| formula | space group | measured | functional | remark | atomic volume [Å3/atom] |
|---|---|---|---|---|---|
| monoclinic Ga2AlPAs2 | Pm | - | PET-MAD-S 1.6 (machine-learned potential) | - | 22 |
| orthorhombic SnO | Pmn21 | SnO (P4/nmm): volume 17.46 Å³/atom (diffraction) | PBE+D3 | doubtful: it relaxed to a cell whose proportions differ from the given one's by over 8% | 19 |
| trigonal Sn3SeTe2 | P-3m1 | - | SevenNet-0 (machine-learned potential) | - | 31 |
| Ru3Ni | Pmmm | - | PET-OMat-S (machine-learned potential) | - | 13 |
| 4H-ZnS | - | volume 19.81 Å³/atom (4-layer polytype, diffraction) | DFT (PBE) | - | 20 |
| cubic Te5Se3 | Pm-3m | - | DFT (PBEsol) | - | 28 |
| hexagonal Sc5GaN6 | P-62m | - | DFT (PBEsol) | - | 13 |
| WCrO6 | Pm | - | rVV10 | doubtful | 12 |